crystal	symmetry	case	functional	remark	result	observed
AlGaN2 (11-20) surface	P3m1, trigonal	film thickness 6.3 Å	PET-OMat-S (machine-learned potential)	-	surface formation energy 1.93 J/m2	-
MgO	Fm-3m	(001) surface, 12.6 Å film	r2SCAN	-	electron affinity 1.12 eV	MgO (Fm-3m): electron affinity 1 eV
TiAl (titanium aluminide)	P-3m1, trigonal	vanadium atom occupying a Ti lattice site, substitution level 1/18	PBE	-	cell length a 2.946 Å; unit-cell edge length c 8.923 Å; average of the 12 shortest interatomic distances from the doping site 2.853 Å; relative change in volume per atom -0.740 %	-
Sc2AlGaO6	R3, rhombohedral	-	PBEsol	-	ρ_calc 4.600 g/cc; mean nearest-neighbour distance 1.938 Å; cell length a 5.123 Å; unit-cell edge length c 13.47 Å; average distance from Al to its 6 nearest neighbors 1.932 Å; average distance from Ga to its 6 nearest neighbors 2.014 Å	-
Cs3ZnBr5	I4/mcm, tetragonal	-	PBEsol	-	cell length a 9.537 Å; unit-cell edge length c 15.00 Å	a = 9.633, c = 15.141 Å (X-ray diffraction)
Mg3SSe2	P3m1	-	MS2	doubtful: it includes the strain energy of another functional's geometry	formation energy per atom -1.42 eV/atom	-
BiSbSe2Te	R-3m, rhombohedral	free-standing 2D crystal, 1-layer	HSE06	-	computed E_g^dir 1.761 eV	bulk BiSbSe2Te (tetradymite solid solution, R-3m): band gap 0.3 eV (77 K, scanning tunneling spectroscopy)
MgLa6In (010) surface	Cm, monoclinic	film thickness 7.5 Å	PBE	-	computed electronic band gap 0.00 eV	-
HfSiO4 (hafnium silicate)	Cmmm, orthorhombic	(010) facet, film thickness 13.1 Å	r2SCAN	-	mean nearest-neighbour distance 1.838 Å; vertical distance between the film's topmost and bottommost nuclei 12.30 Å; minimum interatomic distance 1.732 Å	-
SnPtS4	C2/m	sheet, 2 layers	rev-vdW-DF2	-	cleavage energy E_cl 0.31 J/m2	-
In5GaAs5Sb	P3m1	neutral Ga-on-In antisite (site 5 of 5), 48-atom cell	r2SCAN	-	computed ε(lowest unoccupied) − ε(highest occupied) 0.000 eV	-
4H-Ag	P63/mmc	(10-10) surface, 10.2 Å film	SCC-DFTB (tight binding)	-	surface formation energy 1.14 J/m2	Ag (Fm-3m): mean surface energy 1.14 J/m²
ZnFeTe2 (11-20) surface	P-3m1, trigonal	film thickness 8.3 Å	PBE	doubtful	WF 4.47 eV	-
Si5GeN8	Pm, monoclinic	C(N) (site 3 of 8), substitution level 1/16	MACE-MPA-0 (machine-learned potential)	-	energy of substitution 2.58 eV	-
MgCdTe2 (11-20) surface	P3m1, trigonal	film thickness 7.0 Å	LDA	doubtful: it includes the strain energy of another functional's geometry	surface formation energy 0.41 J/m2	-
ZnGa2S2Se2	Cmm2, orthorhombic	H(i)^0, vs. pure elements, 28 atoms/cell	MACE-MPA-0 (machine-learned potential)	-	formation energy 0.31 eV	-